1. Ti3MoCuNi [I4/mmm]: GGA-PBEsol formation energy -0.2 eV/atom
2. VFeCoSi [F-43m]: GGA-PBEsol volume 11 Å³/atom
3. chalcopyrite silver gallium ditelluride, biaxially strained by -3% in the (110) plane: r²SCAN volume 30 Å³/atom; vs observed: unstrained AgGaTe2 (I-42d): volume 29.51 Å³/atom (diffraction)
4. RuCoPbO6 [P312], 4 GPa: GGA-PBEsol density of states within about 0.2 eV of the Fermi level 0.431 states/eV per atom, spin polarisation near the Fermi level 32.76 %, largest spin moment on one atom 0.537 μB
5. CsNbO3 (caesium niobate) [R3m]: SevenNet-l3i5 (machine-learned potential) formation energy -2.2 eV/atom
6. KSbTe2 [P4mm]: PET-OMat-S (machine-learned potential) formation energy -0.4 eV/atom
7. LiTlS [P4/nmm]: vdW-DF2 calculated smallest direct gap 1.275 eV
8. ordered Cs0.75Rb0.25Br [Cmmm]: HSE calculated band gap 5.4 eV
9. CsCl-type ammonium chloride [P-43m]: GGA-PBEsol mean electronic relative permittivity 2.954, long-wavelength refractive index (mean over directions) 1.719, birefringence (extraordinary less ordinary index) 0.000; vs observed: NH4Cl (solid, Pm-3m): electronic permittivity 2.7, refractive index 1.614 (extrapolated to infinite wavelength)
10. InGaBi2S2 [Cm]: rVV10 highest zone-centre vibration of the computed cell 260.7 cm⁻¹, energy of mixing from InBiS and GaBiS in the C2/m structure 4.083 meV/atom
11. Ba2CaZn3O3S3 [R3]: r2SCAN+D3(BJ)-ATM volume 20 Å³/atom
12. Sc3Ni2Hg [P4/mmm]: rMS-RPBEl volume 18 Å³/atom
13. YZn2Ga [Amm2]: LDA (remark: doubtful: it includes the strain energy of another functional's geometry) formation energy -0.5 eV/atom
14. PdTe2 [P-3m1], -2.25% uniaxial strain along [0001], other dimensions held: r²SCAN lowest optical phonon at the zone centre (negative if imaginary) 74.73 cm⁻¹
15. bulk Janus 3R-MoSSe, 2 GPa: GFN1-xTB (tight binding) (remark: doubtful: it relaxed to a cell whose proportions differ from the given one's by over 8%; without LO-TO splitting) highest zone-center phonon frequency 366 cm-1; vs observed: MoSSe (P3m1): highest zone-centre phonon 442 cm⁻¹ (film, 1 layer, 10 K, Raman)
16. ErMo5 [P4/mmm]: GGA-PBEsol density of states within about 0.2 eV of the Fermi level 1.155 states/eV per atom, spin polarisation near the Fermi level -34.13 %, largest spin moment on one atom 2.644 μB
17. ScGe2 (scandium digermanide) [Cmcm]: HSE12s calculated band gap 0.0 eV; vs observed: band gap 0 eV (a metal, no gap)
18. ordered Ga0.2Al0.8N [I4/m]: rSCAN (remark: doubtful: it includes the strain energy of another functional's geometry) formation energy -1.3 eV/atom
19. NbPt2 [I4/mmm]: GGA-PBEsol calculated band gap 0.0 eV
20. Ti2WRh [P4/mmm]: HSE elastic constant C13 139.7 GPa, elastic constant C33 350.8 GPa, elastic constant C44 88.56 GPa, Poisson's ratio (Hill average) 0.331, longitudinal speed of sound in a polycrystal 5.556 km/s, transverse speed of sound in a polycrystal 2.793 km/s
21. KTl2TaO4 [Cm], -1.5% biaxial strain in the (001) plane, other dimensions held: GGA-PBEsol lowest optical phonon at the zone centre (negative if imaginary) 25.89 cm⁻¹, mean electronic relative permittivity 4.317, long-wavelength refractive index (mean over directions) 2.078
22. Fe4Al3 [I4/mmm], +4.5% [001] uniaxial strain: MEAM (force field) lowest optical phonon at the zone centre (negative if imaginary) 97.04 cm⁻¹
23. W2VMo [Fm-3m]: GGA-PBEsol calculated band gap 0.0 eV
24. K2SrOsO6 [Fm-3m]: SevenNet-l3i5+D3(BJ) (machine-learned potential) longitudinal speed of sound in a polycrystal 4.958 km/s, transverse speed of sound in a polycrystal 2.614 km/s, elastic Debye temperature 345.0 K